{"compound": "Hg3NbF6", "space_group": "P-31m", "observed": "Hg3NbF6 (phase not stated): band gap 0 eV (a metal, no gap)", "method": "r2SCAN+rVV10", "theoretical band gap [eV]": 0.0}
{"compound": "cubic silver sulfide bromide", "space_group": "No. 221", "observed": "Ag3SBr (cubic anti-perovskite, Pm-3m): band gap 0.97 eV (film, photothermal deflection spectroscopy)", "method": "HSE06+D3", "theoretical band gap [eV]": 2.1}
{"compound": "monoclinic tantalum oxide dichloride", "space_group": "No. 12", "method": "DFT-HSE06", "theoretical band gap [eV]": 1.8}
{"compound": "BaB2O4", "space_group": "Pbcn", "observed": "BaB2O4 (β, R3c): band gap 6.2 eV", "method": "DD-r2SCANH with spin-orbit coupling", "theoretical band gap [eV]": 8.5}
{"compound": "monoclinic Cs2CaP2O7", "space_group": "No. 8", "method": "DFT-r2SCAN", "theoretical band gap [eV]": 5.8}
{"compound": "AgGaP2Se6", "space_group": "P-31c", "system": "start: r²SCAN", "observed": "AgGaP2Se6 (α, orthorhombic, Pbca): band gap 2.6 eV", "method": "GW (G0W0 from r2SCAN)", "theoretical band gap [eV]": 1.4}
{"compound": "tetragonal YCu2GeSi", "space_group": "No. 107", "method": "DFT-r2SCAN", "theoretical band gap [eV]": 0.0}
{"compound": "cubic titanium arsenide", "space_group": "No. 225", "observed": "TiAs (P63/mmc): band gap 0 eV (metallic, no gap)", "method": "DFT-PBE", "theoretical band gap [eV]": 0.0}
{"compound": "Ca3Bi6Te2Cl8", "space_group": "R-3m", "method": "DFT-HSE06", "theoretical band gap [eV]": 1.8}
{"compound": "rhombohedral neodymium oxide", "space_group": "No. 167", "observed": "Nd2O3 (P-3m1): band gap 4.6 eV", "method": "DFT-HSE06", "remark": "4f levels left out", "theoretical band gap [eV]": 5.3}
{"compound": "monoclinic EuIn4", "space_group": "No. 12", "method": "DFT-PBE", "theoretical band gap [eV]": 0.0}
{"compound": "monoclinic HZO", "space_group": "No. 6", "method": "DD-r2SCANH with spin-orbit coupling", "theoretical band gap [eV]": 6.0}
{"compound": "triclinic PbBiO2F", "space_group": "No. 2", "method": "DD-r2SCANH with spin-orbit coupling", "theoretical band gap [eV]": 3.7}
{"compound": "orthorhombic Li2MgSiS4", "space_group": "No. 31", "method": "DFT-HSE06", "theoretical band gap [eV]": 4.5}
{"compound": "rhombohedral SrMnN2", "space_group": "No. 166", "method": "DFT-HSE06", "theoretical band gap [eV]": 1.5}
{"compound": "rhombohedral Bi2Th3O7Se2", "space_group": "No. 166", "method": "r2SCAN+rVV10", "theoretical band gap [eV]": 1.3}
{"compound": "orthorhombic mercuric chloride", "space_group": "No. 62", "observed": "band gap 4.4 eV", "method": "DFT-HSE06", "theoretical band gap [eV]": 4.1}
{"compound": "cubic lead indium tantalate", "space_group": "No. 225", "method": "DFT-HSE06", "theoretical band gap [eV]": 3.7}
{"compound": "triclinic Mn2Fe2Se5", "space_group": "No. 1", "method": "DFT-r2SCAN", "theoretical band gap [eV]": 0.7}
{"compound": "OsGa2", "space_group": "Fddd", "method": "DFT-PBE", "theoretical band gap [eV]": 0.7}
{"compound": "orthorhombic RbAg2BS3", "space_group": "No. 59", "method": "DFT-HSE06", "theoretical band gap [eV]": 2.1}
{"compound": "monoclinic BeZrN2", "space_group": "No. 14", "method": "DFT-PBE", "theoretical band gap [eV]": 2.2}
{"compound": "monoclinic Mn2FeGeO7(OH)", "space_group": "No. 6", "method": "DFT-r2SCAN", "theoretical band gap [eV]": 1.0}
{"compound": "orthorhombic RbAgSiP2", "space_group": "No. 66", "method": "DFT-r2SCAN", "theoretical band gap [eV]": 0.9}
{"compound": "cubic BaSi2S5", "space_group": "No. 227", "system": "start: r²SCAN", "method": "GW (G0W0 from r2SCAN)", "theoretical band gap [eV]": 4.6}
{"compound": "rhombohedral TlTaF6", "space_group": "No. 148", "method": "DFT-HSE06", "theoretical band gap [eV]": 6.3}
{"compound": "monoclinic Ag7ZrF15", "space_group": "No. 8", "method": "DD-r2SCANH with spin-orbit coupling", "theoretical band gap [eV]": 1.4}
{"compound": "triclinic thallium tetrathiophosphate", "space_group": "No. 2", "observed": "Tl3PS4 (Pnma): band gap 2.2 eV (from P K emission and absorption edges, error 0.3 eV, X-ray emission and absorption)", "method": "DFT-HSE06", "theoretical band gap [eV]": 2.7}
{"compound": "monoclinic Rb2I3Br3", "space_group": "No. 11", "method": "G0W0 with spin-orbit coupling", "theoretical band gap [eV]": 3.6}
{"compound": "Pt2SeBr2", "space_group": "C2/c", "method": "evGW0", "theoretical band gap [eV]": 1.7}
{"compound": "orthorhombic Tl2Cu2SnTe4", "space_group": "No. 72", "system": "non-spin-polarized", "method": "r2SCAN+rVV10", "theoretical band gap [eV]": 0.0}
{"compound": "AgCdO2", "space_group": "C2/m", "method": "DFT-HSE06", "theoretical band gap [eV]": 0.7}